1. YScIn2N4 (space group No. 99), (001) in-plane biaxial strain of -2%: vdW-DF3-opt1 atomic volume 12.5 Å^3/atom
2. ordered Cd0.5Zn0.5Se (space group No. 115), +2% biaxial strain parallel to (001), zero out-of-plane strain: GGA-PBEsol energy difference ΔE with respect to the unstrained lattice 6.562 meV per atom, average in-plane stress (σ_xx + σ_yy)/2 (tensile > 0) 2.262 GPa
3. BaTe (space group No. 160): HSE atomic volume 43.8 Å^3/atom [experimental value: BaTe (Fm-3m): volume = 42.62 Å³/atom (diffraction)]
4. GdCu4In (space group No. 216): GGA-PBEsol lattice parameter along the a axis 7.155 angstrom, crystal density 9.542 g cm⁻³, avg. NN distance r_NN 2.667 angstrom [experimental value: a = 7.233 Å (295 K, powder X-ray diffraction)]
5. CrPb2 (space group I4/mmm): r²SCAN (remark: not the ground state) total magnetic moment per atom 1.36 Bohr magnetons per atom
6. ZrPdIn2 (space group No. 123): rev-vdW-DF2 lowest Γ-point phonon frequency excluding acoustic modes (imaginary reported as negative) 94.75 cm-1
7. CaYPt2 (space group No. 123): r²SCAN phonon-limited basal-plane resistivity at 300 K 6.749 μΩ-cm, c-axis resistivity due to electron-phonon scattering at 300 K 6.993 μΩ-cm, electron-phonon coupling constant λ 0.208, electronic mean free path ℓ at 300 K 17.89 nm
8. Zn2Sb2O7 (space group No. 12): HSE calculated VBM–CBM gap 3.36 eV